Computed values

Task: estimate the vdW-DF3-opt2 result for CrP4 (C2/c).
Answer: spin magnetic moment of Cr 0.00 μ_B

Task: estimate the PBE result for rhombohedral CrBr3.
Answer: spin magnetic moment of Cr 2.80 μ_B
In the lab, CrBr3 (R-3) shows an ordered moment of 2.74 μB (rhombohedral layered, for Cr, 6 K, neutron powder diffraction).